Computed values

We ran r2SCAN+U+rVV10 on monoclinic WTe₂Cl₆ [P2₁/c] and found that its average volume per atom is 28.9 Å³/atom. As measured, WTe2Cl6 (P-1) has a volume of 28.14 Å³/atom (diffraction).